Within PET-OMAD-S+D3(BJ) (machine-learned potential), C6H5FN2 in P-1 (P = 4 GPa) is found to have a cell volume per atom of 8.1 Å³ per atom. Within DFT-r2SCAN, HgPb4S3Se2 in I4/mmm is found to have a cell volume per atom of 27.3 Å³ per atom. Nb5LaK2O15 in P4/mbm (-1.2% biaxial strain parallel to (001)) was studied in CHGNet 0.3.0+D3(BJ) (machine-learned potential), where its cell volume per atom equals 13.7 Å³ per atom. Cu5Si in P-62m was studied in DFT-PBEsol, where its cell volume per atom equals 11.5 Å³ per atom. Within DFT-PBEsol, Sn8Ge3C5 in Pm is found to have a cell volume per atom of 18.5 Å³ per atom. Al4RhCoIr in Amm2 (-2% biaxial strain parallel to (001)) was studied in PET-OMat-S (machine-learned potential), where its cell volume per atom equals 14.0 Å³ per atom. Within DFT-PBEsol, ZrGeO4 in I4_1/amd is found to have a cell volume per atom of 11.7 Å³ per atom. As measured, ZrGeO4 (I41/a) has a volume of 10.41 Å³/atom (diffraction). Sr2GeS3 in C2/c was studied in MACE-MPA-0 (machine-learned potential), where its cell volume per atom equals 26.0 Å³ per atom. Ni12PdFe3 in P4/mmm was studied in DFT-PBEsol, where its cell volume per atom equals 10.8 Å³ per atom. Cr5V3 in Im-3m was studied in DFT-PBEsol, where its cell volume per atom equals 11.7 Å³ per atom. Within DFT-r2SCAN, CaO6I2 in C2/c is found to have a cell volume per atom of 15.7 Å³ per atom. Measurements on CaO6I2 (P21/c) find a volume of 15.66 Å³/atom (diffraction). Within DFT-r2SCAN, ZnCo2W in P4/mmm (-2.4% biaxial strain parallel to (001)) is found to have a cell volume per atom of 11.9 Å³ per atom. SnC2N2Te2 in P-1 was studied in rev-vdW-DF2, where its cell volume per atom equals 24.1 Å³ per atom. NbTa7C4 in Pm was studied in PET-MAD-S 1.6 (machine-learned potential), where its cell volume per atom equals 13.8 Å³ per atom. Mo2Ti2C3 in R-3m was studied in DFT-r2SCAN, where its cell volume per atom equals 11.5 Å³ per atom. Pt2Pd in C2/m was studied in MACE-MPA-0 (machine-learned potential), where its cell volume per atom equals 15.5 Å³ per atom. Within PET-MAD-S 1.6 (machine-learned potential), Hf3ScC2Te2 in P-3m1 (P-3m1 configuration, 17% heteroatomic pairs) is found to have a cell volume per atom of 17.6 Å³ per atom. Within DFT-PBEsol, NiFeCu2Zr8 in P422 is found to have a cell volume per atom of 18.0 Å³ per atom. HgZnSSe in P3m1 (-1.5% biaxial strain parallel to (10-10)) was studied in DFT-PBEsol, where its cell volume per atom equals 23.5 Å³ per atom. Within DFT-PBEsol, Mn4Nb2GeSi in P4/mmm is found to have a cell volume per atom of 12.7 Å³ per atom. Within DFT-PBEsol, IrSbTe in P2_1/c is found to have a cell volume per atom of 22.8 Å³ per atom. Zr3SnSe6Te2 in P1 (at 3 GPa) was studied in r2SCAN+D3(BJ), where its cell volume per atom equals 25.8 Å³ per atom. Within PET-OMat-S (machine-learned potential), PbGe14Si in P3m1 is found to have a cell volume per atom of 24.8 Å³ per atom. Ta5Pb in Cmmm was studied in DFT-PBEsol, where its cell volume per atom equals 18.4 Å³ per atom. Al4Ir6Rh3Ag3 in Cm (P = 4 GPa) was studied in PET-OMAD-S (machine-learned potential), where its cell volume per atom equals 14.1 Å³ per atom. Within DFT-r2SCAN, RuScHf in Pmmm is found to have a cell volume per atom of 18.7 Å³ per atom. Within DFT-PBEsol, SnRuLa in P4/nmm is found to have a cell volume per atom of 24.4 Å³ per atom. Mg4SrGe3 in P4/mmm was studied in DFT-HSE06, where its cell volume per atom equals 22.7 Å³ per atom. SiGe in P-4m2 was studied in AM05, where its cell volume per atom equals 21.5 Å³ per atom. Within DFT-PBEsol, WMo2CrC4 in Cm is found to have a cell volume per atom of 9.7 Å³ per atom. Within WC, La3ZnO in Pm-3m is found to have a cell volume per atom of 24.4 Å³ per atom. Within SevenNet-l3i5 (machine-learned potential), Nb2V2PdIn in Cmm2 (-2.4% uniaxial strain along [010]) (remark: doubtful: it relaxed to a cell whose proportions differ from the given one's by over 8%) is found to have a cell volume per atom of 16.6 Å³ per atom.